Computed values

In5Te6 (space group C2/m), -3% biaxial strain in the (010) plane | v2-sregTM | density of states within about 0.4 eV of the Fermi level 0.297 states/eV per atom
Ce₃Ni₂B₂N₃ (space group I4/mmm) | GGA-PBEsol | volume 13 Å³ per atom; vs expt.: volume = 13.01 Å³/atom (diffraction)
LaSbS (space group Pmmn), on the lattice of LaAsS | vdW-DF3-opt2 (remark: doubtful) | density of states within about 0.4 eV of the Fermi level 0.102 states/eV per atom
BaAlTe2F (space group P4/mmm) | TASK | density of states within about 0.2 eV of the Fermi level 0.094 states/eV per atom
Pt2SiSn (space group Fdd2) | GGA-PBEsol | bulk modulus 162 GPa
Sr₂W₃O₈ (space group C2/m), -2.4% biaxial strain parallel to (010) | vdW-DF-cx | density of states within about 0.4 eV of the Fermi level 0.127 states/eV per atom
KAlSiO₄ (space group I4̄) | r²SCAN | hole mass (harmonic mean over directions) 2.399 m_e | median energy of the optical transitions 13.78 eV
In₃GaAs₄ (space group I4/mmm), +0.8% biaxial strain parallel to (001) | PET-OMat-S (machine-learned potential) | energy relative to the unstrained cell 1.118 meV/atom | mean in-plane stress, positive in tension 0.968 GPa
NbVReMoB₄ (space group Amm2) | PET-OMAD-S (machine-learned potential) | volume 10 Å³ per atom
Bi3SbV4O16 (space group P2), +0.8% biaxial strain in the (100) plane | r²SCAN | electron effective mass 1.55 electron masses
Ca2LaPt2PdSn3 (space group Amm2) | GGA-PBEsol | bulk modulus 90 GPa
brookite TiO2 (space group Pbca), -0.75% biaxial strain in the (001) plane | GFN1-xTB (tight binding) (remark: doubtful) | electron effective mass 2.78 electron masses; vs expt.: unstrained TiO2 (anatase, I41/amd): electron mass = 1 m_e (single crystal)